Calculated properties

| compound | space group | system | functional | remark | result | experiment |
|---|---|---|---|---|---|---|
| Ni2SiO4 | Fd-3m | under an applied pressure of 10 GPa | HSE | - | calculated band gap 4.66 eV | - |
| Ti3Ru | Fm-3m | at 2.5 GPa | AM05 | - | volume 14.7 Å³ per atom | - |
| C14H16Cu2N8S4 | P-1 | under an applied pressure of 2 GPa | PBEsol+SOC | - | net moment 0.05 μB per atom | - |
| Li2InNiF8 | Cmmm | at 3 GPa | TASK | - | net moment 0.25 μB per atom | - |
| CaGeTe2 | P4/mmm | - | HSE | - | calculated band gap 1.08 eV | - |
| Zr2S3Se | Pm | - | revTPSS | - | calculated smallest direct gap 0.959 eV | - |
| BeHgGe2P4 | I-4 | - | PET-OMAD-S (machine-learned potential) | - | lowest optical phonon at the zone centre (negative if imaginary) 75.01 cm⁻¹ | - |
| Ta4Ru2NiAl9 | P4mm | -4.5% biaxial strain in the (001) plane, other dimensions held | GGA-PBEsol | - | calculated band gap 0.00 eV | - |
| W2Co3Ag3 | Amm2 | under an applied pressure of 7.5 GPa | r²SCAN | - | volume 13.8 Å³ per atom | - |
| Mn2Ru5Co | P3m1 | - | SevenNet-l3i5 (machine-learned potential) | - | shear modulus (Hill average) 86.38 GPa; Young's modulus (Hill average) 228.4 GPa; elastic constant C11 352.1 GPa; elastic constant C12 183.0 GPa; elastic constant C13 99.69 GPa; elastic constant C33 460.2 GPa | - |
| ordered Ga0.4Al0.6As | Cm | - | PET-OMAD-S (machine-learned potential) | without LO-TO splitting | top optical phonon 356 cm⁻¹ | - |
| BaRh3Cu2 | P6/mmm | - | HSE | - | lowest optical phonon at the zone centre (negative if imaginary) 67.49 cm⁻¹ | - |
| TlAgMnSnI6 | R3 | - | WC | - | largest spin moment on one atom 4.442 μB | - |
| Hg3Cd5S7Se | P3m1 | - | PET-MAD-S 1.6 (machine-learned potential) | - | elastic constant C44 11.05 GPa; Poisson's ratio (Hill average) 0.388; longitudinal speed of sound in a polycrystal 3.575 km/s; transverse speed of sound in a polycrystal 1.531 km/s; elastic Debye temperature 173.7 K | - |
| CrS | P63/mmc | - | HSE | not the ground state; doubtful: it includes the strain energy of another functional's geometry | energy of formation -0.62 eV per atom | CrS (phase not stated): formation enthalpy -155.64 kJ/mol (298 K) |
| LiZn2ScO4 | Ama2 | - | MACE-MPA-0 (machine-learned potential) | - | energy of formation -2.26 eV per atom | - |
| ScY6GaN8 | P3m1 | - | LDA | - | mean electron mass 0.46 electron masses | - |
| Nb2AlC | P63/mmc | using the Zr2AlC cell parameters | WC | - | density of states within about 0.2 eV of the Fermi level 0.499 states/eV per atom | - |
| Nb3VCr2Co2 | Cmcm | - | r²SCAN | - | density 8.351 g/cm³; mean distance to the nearest neighbour 2.564 Å; lattice constant a 6.203 Å; lattice constant b 11.82 Å; lattice constant c 5.981 Å | - |
| Mn2TiS4 | Cm | (001) in-plane biaxial strain of +1.6% | GGA-PBEsol | - | density of states within about 0.2 eV of the Fermi level 0.766 states/eV per atom; spin polarisation near the Fermi level -26.59 %; largest spin moment on one atom 2.416 μB; energy relative to the unstrained cell 3.157 meV/atom; mean in-plane stress, positive in tension 1.321 GPa | - |
| ZrCo3 | Pm-3m | on the lattice of ZrIr3 | SevenNet-l3i5 (machine-learned potential) | - | longitudinal speed of sound in a polycrystal 3.600 km/s; transverse speed of sound in a polycrystal 1.658 km/s; elastic Debye temperature 221.5 K | - |
| Pt3Pd4Sn | C2/m | - | GGA-PBEsol | - | lowest optical phonon at the zone centre (negative if imaginary) 72.45 cm⁻¹ | - |
| BaP2O4H4 | Ccce | under uniaxial strain of -0.5% in the [001] direction | BLYP+D3(BJ) | doubtful: it relaxed to a cell whose proportions differ from the given one's by over 8% | volume 12.3 Å³ per atom | unstrained BaP2O4H4 (Ccce): volume 13.64 Å³/atom (296 K, diffraction) |
| B20 PtAl | - | under uniaxial strain of -1.6% in the [001] direction | GGA-PBEsol | - | volume 14.4 Å³ per atom | - |